{"compound": "Ba2BiO6Sb", "space_group": "Cm, monoclinic", "system": "periodic 2/2 multilayer", "method": "r2SCAN", "volume [Å3/atom]": 15.9, "lab value": "Ba2BiO6Sb (R-3): volume 15.66 Å³/atom (diffraction)"}